Calculated properties

ScNbO4 (space group P-4m2), at 3 GPa by HSE06 -> theoretical smallest direct gap 3.629 eV; vs experiment: ScNbO4 (monoclinic wolframite-type, P2/c) at ambient pressure: band gap 4.8 eV (powder, UV-vis diffuse reflectance)
trigonal ordered Hf<sub>0.25</sub>Zr<sub>0.75</sub>Se<sub>2</sub> (space group P-3m1), (0001)-plane biaxial strain: +0.8% by HSE06+D3(BJ)-ATM (remark: doubtful: the step to a band edge, which was taken from another method's bands, may not hold here) -> theoretical smallest direct gap 0.870 eV